First-principles data

| compound | space group | case | theory | remark | result | observed |
|---|---|---|---|---|---|---|
| NiO | P63/mmc | - | r2SCAN+U | - | K0 212 GPa | NiO (Fm-3m): bulk modulus 199 GPa (powder, high-pressure X-ray diffraction) |
| rhombohedral Ga4AgP3Se2 | R3m, No. 160 | - | r2SCAN+rVV10 | - | mean atomic volume 21.9 Å^3/atom | - |
| triclinic SnCu3O4 | P1, No. 1 | - | r2SCAN+rVV10 | - | formation enthalpy -1.07 eV atom⁻¹ | - |
| rhombohedral Cr3NiO6 | R-3, No. 148 | - | r2SCAN+U | - | total magnetic moment per atom 0.00 Bohr magnetons per atom | - |
| SrZnAl2S5 | Pna21 | - | r2SCAN meta-GGA | - | mean atomic volume 22.9 Å^3/atom | - |
| orthorhombic SnFe4Se3S2 | Cmcm, No. 63 | - | r2SCAN+rVV10 | - | mean atomic volume 21.1 Å^3/atom | - |
| tetragonal VRuO4 | I4_1md, No. 109 | - | a test of r2SCAN+U's magnetic order (no splitting calculated) | not an altermagnet | average altermagnetic splitting ⟨ΔE⟩ from HSE06 0.000 eV | - |
| tetragonal Ga3In2Cu3P2S6 | I-42m, No. 121 | - | r2SCAN+rVV10 | - | G-modulus 36 GPa; tensile modulus 93 GPa | - |
| Mg3NiSb | Pnma | - | r2SCAN+rVV10 | - | total magnetic moment per atom 0.00 Bohr magnetons per atom | - |
| Ba3ZrO5 | P2/c | - | r2SCAN meta-GGA | - | formation enthalpy -3.23 eV atom⁻¹ | - |
| monoclinic RhAg2SiSe5 | P2_1/m, No. 11 | - | r2SCAN+rVV10 | - | crystallographic density Dx 5.85 g/cm^3; energy above the convex hull of competing phases 56 meV/atom; atomization energy per atom 3.73 eV atom⁻¹ | - |
| orthorhombic boron trioxide | Cmcm, No. 63 | - | r2SCAN+rVV10 | - | total magnetic moment per atom 0.00 Bohr magnetons per atom | - |
| monoclinic Sc2MnNiO6 | P2_1/c, No. 14 | couplings: orders-hse06, transition: Curie, tesla: 5 | HSE06 fit to orders, Monte Carlo | - | TC from Jij fitted to HSE06 energies of spin configurations 13 K | - |
| epsilon-Fe3Ge(0001) | - | - | r2SCAN meta-GGA | - | workfunction 4.70 eV | - |
| orthorhombic Ge2S3F2 | C222_1, No. 20 | - | r2SCAN+rVV10 | - | mean atomic volume 22.4 Å^3/atom | - |
| orthorhombic FeSc3C4 | Immm, No. 71 | - | r2SCAN meta-GGA | - | mean atomic volume 11.2 Å^3/atom | volume 11.16 Å³/atom (293 K, diffraction) |
| tetragonal zinc | I4/mmm, No. 139 | - | r2SCAN meta-GGA | - | mean atomic volume 14.7 Å^3/atom | Zn (P63/mmc): volume 15.21 Å³/atom (diffraction) |
| Pt2CrTiO6 | Cmmm | - | r2SCAN+U | - | max. atomic moment 2.13 Bohr magnetons; saturation magnetization 0.21 T; absolute value of the spin polarization at EF 89 %; energetic preference for ferromagnetism over the lowest-lying alternative ordering 11 meV per magnetic atom | - |
| Os2Si | Cmcm | - | r2SCAN meta-GGA | - | formation enthalpy -0.15 eV atom⁻¹ | - |
| monoclinic Y6C3N2 | C2/m, No. 12 | - | r2SCAN+rVV10 | - | max. atomic moment 0.07 Bohr magnetons; saturation magnetization 0.01 T; absolute value of the spin polarization at EF 60 % | - |
| NaSr2Se | P4/nmm | - | r2SCAN meta-GGA | - | K0 19 GPa | - |
| monoclinic Bi2NbSb | Cm, No. 8 | - | r2SCAN+rVV10 | - | theoretical band gap Eg 0.00 eV | - |
| V3O5 | Cmc21 | - | r2SCAN+U | - | crystallographic density Dx 4.30 g/cm^3 | V3O5 (P2/c): density 4.73 g/cm³ |
| RbTaS3 | P63mc | - | HSEsol | - | theoretical band gap Eg 0.83 eV | - |